First-principles data

| Crystal | Space group | Case | expt. | Method | Remark | Result |
|---|---|---|---|---|---|---|
| HfTi5CN5 | No. 8 | ε_[100] = +1%, uniaxial | - | BLYP | - | N(E) within ~0.4 eV of E_F 0.375 states/eV per atom |
| SnWO5 (tin tungsten oxide) | No. 26 | - | - | PBE | doubtful | directional harmonic mean hole mass ⟨1/m_h*⟩⁻¹ 3.562 m0 |
| 2H-gallium phosphide | - | - | - | GFN1-xTB (tight binding) | - | energy difference ΔE with respect to the zincblende phase 7.45 meV atom⁻¹ |
| ordered Mg0.5Zn0.5O | No. 166 | - | Mg0.5Zn0.5O (alloy, P63mc): band gap = 4.5 eV (film) | HSE06@PBE | - | calculated E_g (direct) 5.152 eV |
| magnesium metagermanate | No. 148 | in the unit cell of MgTiO3 | unstrained MgGeO3 (ilmenite structure, R-3): longitudinal speed of sound = 7.97 km/s (polycrystal), transverse speed of sound = 4.21 km/s (polycrystal) | PET-OMat-S (machine-learned potential) | - | C44 59.82 GPa; ν (Hill average) 0.253; v_L (polycrystal) 7.198 km s⁻¹; aggregate shear-wave velocity V_S 4.138 km s⁻¹; Debye temperature (elastic) 623.8 K |
| Hf4TaC2N3 | No. 166 | +2.4% (0001) biaxial strain | - | PBEsol | - | calculated band-gap energy 0.00 eV |
| ordered K0.5Li0.5BiO3 | No. 155 | - | - | SevenNet-0+D3(BJ) (machine-learned potential) | - | volume per atom 13.9 Å³/atom |
| tetragonal NaNbO3 | P4/mbm | +1% biaxial strain in the (110) plane | - | PBE | - | out-of-plane strain ε_⊥ for the (110) orientation -0.123 % |
| cubic perovskite lanthanum aluminate | - | uniaxially strained by -4.5% along [111], zero transverse strain | unstrained LaAlO3 (perovskite, R-3c): band gap = 5.6 eV | HSE06 | - | calculated band-gap energy 4.81 eV |
| rock-salt vanadium nitride | - | - | formation enthalpy = -1.126 eV/atom (B1) | LDA | - | enthalpy of formation -1.37 eV per atom |
| Ga2NAs | P3m1 | - | - | LDA | - | N(E) within ~0.4 eV of E_F 0.115 states/eV per atom |
| Ge2Sc2Te5 | P-3m1 | +2% biaxial strain in the (0001) plane | - | rev-vdW-DF2 | - | calculated band-gap energy 0.71 eV |
| InAlSb2 | Cm | +2% uniaxial strain along [010], other dimensions held | - | PBEsol | - | mean nearest-neighbour (NN) spacing 2.892 Å; shortest Sb nearest-neighbour distance 2.828 Å; longest Sb–neighbour distance in the first coordination sphere 3.097 Å |
| Ba2TiSnO6 (barium titanium tin oxide) | No. 123 | -1.5% (001) biaxial strain | - | PBEsol | - | out-of-plane strain ε_⊥ for the (001) orientation 1.050 % |
| B2 NiAl | Pm-3m | +2.4% uniaxial strain along [001] | - | PBE | - | N(E) within ~0.2 eV of E_F 0.419 states/eV per atom; ⟨v_F⟩ 6.912 10⁵ m/s; E_strained − E_unstrained 2.601 meV atom⁻¹; uniaxial stress σ (positive in tension) 2.450 GPa |
| Zr3TiO8 | I-42m | +1.5% biaxial strain in the (001) plane | - | PBE | doubtful | m_e* 1.53 m0 |
| L10 NiCu | P4/mmm | -1.6% biaxial strain in the (001) plane | - | r²SCAN | - | calculated band-gap energy 0.00 eV |
| lithium hexafluorophosphate | No. 148 | +2% (0001) biaxial strain | - | PBE | - | out-of-plane strain ε_⊥ for the (0001) orientation -0.887 % |
| Ni-Cu-Al compound Ni3Cu3Al2 | No. 25 | - | - | r2SCAN+rVV10 | - | N(E) within ~0.2 eV of E_F 0.470 states/eV per atom |
| InGa4AlN6 | P3m1 | - | - | GFN1-xTB (tight binding) | - | C44 36.93 GPa |
| ScGe2SbTe5 | No. 156 | ε_[1-100] = +1.6%, uniaxial | - | rev-vdW-DF2 | - | E_strained − E_unstrained 1.296 meV atom⁻¹; uniaxial stress σ (positive in tension) 0.860 GPa |
| Mg-La-Fe compound Mg4LaFe | No. 189 | - | - | PBE | - | maximum spin magnetic moment on a single atom 2.550 Bohr magnetons |
| Ge2BiGaS5 | No. 156 | - | - | rev-vdW-DF2 | - | length of lattice vector a 3.800 Å; length of lattice vector c 15.27 Å; D_calc 5.080 g/cm³; mean nearest-neighbour (NN) spacing 2.626 Å; shortest S nearest-neighbour distance 2.437 Å; longest S–neighbour distance in the first coordination sphere 2.974 Å |
| InGaAl2O6 | R3 | - | - | RPBE | - | calculated band-gap energy 3.02 eV |